Calculated properties

Calculations on rock-salt LuS (space group Fm-3m, no. 225) with PBEsol yield a lattice constant a of 5.307 Å, a density of 9.198 g/cm³, a mean distance to the nearest neighbour of 2.654 Å, a shortest distance from S to its first shell of neighbours of 2.654 Å and a longest distance from S to its first shell of neighbours of 2.654 Å. When LuS (Fm-3m) is measured, a = 5.348 Å (diffraction).

Calculations on Nb2CN (space group Imma, no. 74) with PBEsol yield a volume of 10.8 Å³/atom.

Calculations on ZnSnO3 (space group C2/m) with PBE yield a volume of 12.8 Å³/atom.

Calculations on ordered K0.5Li0.5Te (space group P63/mmc, no. 194) (P = 1.5 GPa) with r2SCAN yield a volume of 32.7 Å³/atom.

Calculations on Cu2PbPAs (space group P4mm, no. 99) with PBEsol yield a formation energy of 0.08 eV/atom.

Calculations on InTe (space group Pnnm, no. 58) with PBE yield a shear modulus (Hill average) of 12.45 GPa, a Young's modulus (Hill average) of 30.19 GPa, a Poisson's ratio (Hill average) of 0.213, a longitudinal speed of sound in a polycrystal of 2.389 km/s, a transverse speed of sound in a polycrystal of 1.443 km/s and an elastic Debye temperature of 147.1 K. As measured, InTe (I4/mcm) has a Debye temperature of 169 K (single crystal, calorimetric, T^3 term of the specific heat).

With PBEsol, we obtain for LiBaLaTeO6 (space group F-43m) (remark: doubtful) a hole mass (harmonic mean over directions) of 1.222 m_e.

With HSE06@PBE, we obtain for Zn4SSe2Te (space group P3m1) a calculated smallest direct gap of 1.216 eV.

Calculations on ordered In0.875Al0.125N (space group Cm, no. 8) with LDA (remark: doubtful: it includes the strain energy of another functional's geometry) yield a formation energy of -0.37 eV/atom.

With PBE, we obtain for a sheet of CuCl2 (remark: doubtful) a work function of 6.49 eV.

Calculations on InGa4As3Sb2 (space group Cm, no. 8) with PBEsol yield a lattice constant a of 13.88 Å, a lattice constant b of 4.196 Å, a lattice constant c of 10.26 Å, a density of 5.500 g/cm³, a mean distance to the nearest neighbour of 2.513 Å and a β of the conventional cell of 119.4 °.

With rev-vdW-DF2, we obtain for GaAlB2N4 (space group P3m1) a volume of 10.6 Å³/atom.

Calculations on Ge3Sb4 (space group P31c, no. 159) with MACE-MPA-0 (machine-learned potential) yield an elastic constant C44 of 6.59 GPa, a Poisson's ratio (Hill average) of 0.394, a longitudinal speed of sound in a polycrystal of 2.661 km/s, a transverse speed of sound in a polycrystal of 1.112 km/s and an elastic Debye temperature of 118.5 K.

With PET-OMat-S (machine-learned potential), we obtain for Li6MnCl8 (space group Fm-3m, no. 225) a formation energy of -1.83 eV/atom.

With PBE, we obtain for Mg2AsBr (space group R3m, no. 160) a density of 2.820 g/cm³, a mean distance to the nearest neighbour of 2.581 Å, a lattice constant a of 4.410 Å, a lattice constant c of 21.34 Å and a mean distance from the Br site to its 4 nearest neighbours of 2.915 Å.

Calculations on Co4AgCu3 (space group I4/mmm, no. 139) with SevenNet-l3i5 (machine-learned potential) yield a shear modulus (Hill average) of 56.72 GPa, a Young's modulus (Hill average) of 153.9 GPa, an elastic constant C11 of 207.0 GPa, an elastic constant C12 of 177.5 GPa, an elastic constant C13 of 149.9 GPa and an elastic constant C33 of 244.8 GPa.